Task: estimate the HSE06, as a correction to r2SCAN+rVV10 result for the (10-10) surface of hexagonal Dy(OH)3 in P63/m (against: GaAs) (remark: 4f levels left out).
Answer: E_vac − E_VBM (HSE06) 6.58 eV and HSE06 electron affinity 1.04 eV

Q: What does r2SCAN give for CaLa2ZrO6(110) surface in No. 73?
A: The E_surf is 0.96 J/m2.

Q: What does r2SCAN give for Sc2Zr2Tl4C3 in No. 164?
A: The density is 8.86 g/cm^3, the formation energy with respect to competing phases is 9 meV atom⁻¹, the cohesive energy (E_coh) is 5.19 eV atom⁻¹ and the electronic DOS g(EF) is 0.20 per eV per atom.

Task: estimate the r2SCAN result for the (110) surface of NaB13C2 in Imma.
Answer: E_surf 2.83 J/m2

Q: What does r2SCAN give for CoOsGe2 in No. 4?
A: The magnetic moment per atom is 0.00 μ_B/atom.

Task: estimate the r2SCAN+U result for YFeGe2O7 in P21/c.
Answer: heat of formation -2.35 eV atom⁻¹

Q: What does r2SCAN give for Ba7Nb6O21(0001) surface in No. 166?
A: The ΔE_ads of undissociated H2 at the r²SCAN level is -0.09 eV.

Q: What does r2SCAN give for AlNb3O6 in No. 182?
A: The ion-clamped dielectric constant (r²SCAN) is 8.87.

Q: What does a search for hops corrected in HSE06 (with a learned potential, which alone relaxed some or all structures) give for Sr6Mn2TiGe3O18 in No. 99 (ion: H, by: interstitial, directions: 1)?
A: The HSE06 migration barrier of interstitial H along the lowest-energy path is 0.33 eV.

Q: What does r2SCAN give for HfTaN3(11-20) surface in No. 161 (remark: perhaps lowered by a distortion)?
A: The E_surf is 1.92 J/m2.

Q: What does r2SCAN give for ZrWMo(013) surface in No. 74?
A: The vacuum work function is 3.87 eV.

Task: estimate the r2SCAN result for TlHfO(AsO4) in No. 76.
Answer: volume 16.8 Å³/atom

Q: What does r2SCAN give for BiInSn2O8 in No. 71?
A: The magnetic moment per atom is 0.00 μ_B/atom.

Q: What does G0W0 from r2SCAN, before the exciton give for ZrSnO3 in No. 14?
A: The one-shot GW bandgap before subtracting the exciton binding energy is 3.71 eV.

Q: What does r2SCAN give for Pd6SnSi2 in No. 174?
A: The magnetic moment per atom is 0.00 μ_B/atom.

Q: What does the study of adsorption in HSE06 (starting from r2SCAN's structures) give for Cd2Cr3IrS8(100) surface in No. 212?
A: The E_ads(H) from HSE06 is -0.35 eV.

Task: estimate the r2SCAN+D4 result for Bi3Sb in No. 166.
Answer: volume 35.0 Å³/atom

Q: What does r2SCAN give for MoBe2 in No. 194?
A: The spin polarization of the current (negative for minority spin) is 0.00 %, the minimum directional plasma frequency is 2.61 eV, the largest principal plasma frequency is 3.23 eV, the electron mean free path–resistivity product λρ_0 is 25.8 10⁻¹⁶ Ω m², the ρ0λ along the optimal transport axis is 20.5 10⁻¹⁶ Ω m² and the resistivity × electron MFP, worst axis is 29.7 10⁻¹⁶ Ω m².

Task: estimate the r2SCAN+rVV10 result for Bi12MoSb11Te35S in P1 (remark: the magnetic order is undecided).
Answer: magnetic moment per atom 0.05 μ_B/atom

Q: What does r2SCAN give for BaTiO3 in Amm2?
A: The heat of formation is -3.41 eV atom⁻¹.
In experiments on BaTiO3 (P4mm), the formation enthalpy is -1660 kJ/mol (298 K, Barin's thermochemical tables).

Q: What does r2SCAN give for ZnBe2S3(100) surface in No. 36?
A: The E_surf is 0.56 J/m2.

Task: estimate the r2SCAN result for Ce16Cu2Zr3O40 in No. 81.
Answer: density 6.94 g/cm^3, formation energy with respect to competing phases 51 meV atom⁻¹ and cohesive energy (E_coh) 6.79 eV atom⁻¹

Q: What does PBEsol give for the (10-11) surface of ScRu3Be2Al6 in P6/mmm?
A: The E_surf is 2.05 J/m2.

Q: What does RPBE give for 1T-CrSe2(0001) surface (remark: on (0001), next to Se)?
A: The activation barrier Ea for dissociating gaseous O2 on the surface, calculated with the RPBE functional is 1.51 eV, the DFT-RPBE transition state energy for dissociative chemisorption of O2 is 1.51 eV and the RPBE energy of O2 fragments coadsorbed on neighboring sites is 0.57 eV.

Task: estimate the r2SCAN+rVV10 result for NH4TlGe2Cl6 in No. 7.
Answer: heat of formation -0.90 eV atom⁻¹

Task: estimate the r2SCAN+rVV10 result for Zr8C2N in C2/m.
Answer: density 6.39 g/cm^3, formation energy with respect to competing phases 105 meV atom⁻¹, cohesive energy (E_coh) 6.88 eV atom⁻¹ and electronic DOS g(EF) 0.62 per eV per atom

Task: estimate the r2SCAN result for PtCdZn2 in No. 139.
Answer: volume 15.5 Å³/atom

Q: What does r2SCAN give for AgAlCl4 in No. 65?
A: The volume is 22.9 Å³/atom.

Q: What does r2SCAN+D4 give for HfTe2 in No. 165?
A: The density is 7.21 g/cm^3, the formation energy with respect to competing phases is 17 meV atom⁻¹ and the electronic DOS g(EF) is 0.09 per eV per atom.

Task: estimate the r2SCAN+rVV10 result for a neutral Sb vacancy in CrSbSe3 in Pnma.
Answer: net magnetic moment of the vacancy supercell relative to the pristine supercell -1 μB

Q: What does r2SCAN give for K2ZnTe2 in No. 72?
A: The volume is 35.7 Å³/atom.

Q: What does r2SCAN+rVV10 give for Ba2ZrO4 in No. 62?
A: The density is 5.33 g/cm^3 and the cohesive energy (E_coh) is 6.36 eV atom⁻¹.